HSE12s run on Ta8Rh intermetallic (I4/mmm, #139) finished: volume = 17.4 Å³/atom
PBEsol run on cesium platinum nickel hydride (Cs2PtNiH6) (P-3m1, #164) finished: volume = 16.5 Å³/atom
PBEsol run on ordered Hf0.5Ti0.5Si0.5Ge0.5O4 (Imm2, #44) finished: volume = 10.1 Å³/atom
PBEsol run on Mg6Rh2Pd (P-3m1) finished: volume = 16.6 Å³/atom
rVV10 run on Sn3Se4 (C2/m) finished: volume = 28.0 Å³/atom
SevenNet-0 (machine-learned potential) run on magnesium indium oxide (Mg3InO) (Pm-3m, #221) finished: volume = 16.7 Å³/atom
HSE06 run on Ra2PbTeO6 (Fm-3m) finished: volume = 16.7 Å³/atom
PBEsol run on TiNiCu2 intermetallic (P4/nmm, #129) finished: volume = 12.2 Å³/atom
r2SCAN run on Co6Fe3Al2In intermetallic (Immm, #71) finished: volume = 11.9 Å³/atom
PET-MAD-S 1.6 (machine-learned potential) run on Hf4NbMoC2N4 (P1, #1) finished: volume = 11.3 Å³/atom
SevenNet-l3i5 (machine-learned potential) run on terbium scandium germanide (TbScGe) (I4/mmm, #139) finished: volume = 23.5 Å³/atom
PBEsol run on hafnium tantalum niobium nitride (HfTa2NbN4) (P3m1, #156) finished: volume = 10.6 Å³/atom
TM run on palladium carbide (Pd3C) (P6322, #182) finished: volume = 12.9 Å³/atom
SevenNet-0 (machine-learned potential) run on Ca3ScAu4 intermetallic (P4/mmm, #123) finished: volume = 23.2 Å³/atom
r2SCAN run on Nb3Cr (Fm-3m) finished: volume = 16.2 Å³/atom
rev-vdW-DF2 run on stibnite-type Bi2S3 finished: volume = 25.0 Å³/atom; vs expt.: volume = 25.36 Å³/atom (diffraction)